PET-OMat-S (machine-learned potential) gives Sr2NiPdS4 (C2/m) a volume per atom of 22.8 Å³/atom.
DFT (r2SCAN) predicts that Sr5N2Se2 (C2/m) (at 8 GPa) has a volume per atom of 23.1 Å³/atom.
GAM gives CrFeH (Pmma) (+1.5% biaxial strain in the (100) plane) a volume per atom of 8.0 Å³/atom.
DFT-LDA gives CrAuSe4 (P2/m) (spins parallel) a volume per atom of 20.6 Å³/atom.
PET-OMat-S (machine-learned potential) predicts that Au3Ga (Immm) has a volume per atom of 17.7 Å³/atom.
DFT (r2SCAN) predicts that gallium phosphate (C2/m) has a volume per atom of 11.1 Å³/atom. Experiment gives GaPO4 (P3121) a volume of 12.60 Å³/atom (173 K, diffraction).
TM predicts that Cs6AgAuO2 (P-6m2) has a volume per atom of 37.0 Å³/atom.
HSE06+D3 gives CO2 (Pbcn) a volume per atom of 15.5 Å³/atom. Experimentally, CO2 (Pa-3) has a volume of 14.82 Å³/atom (150 K, diffraction).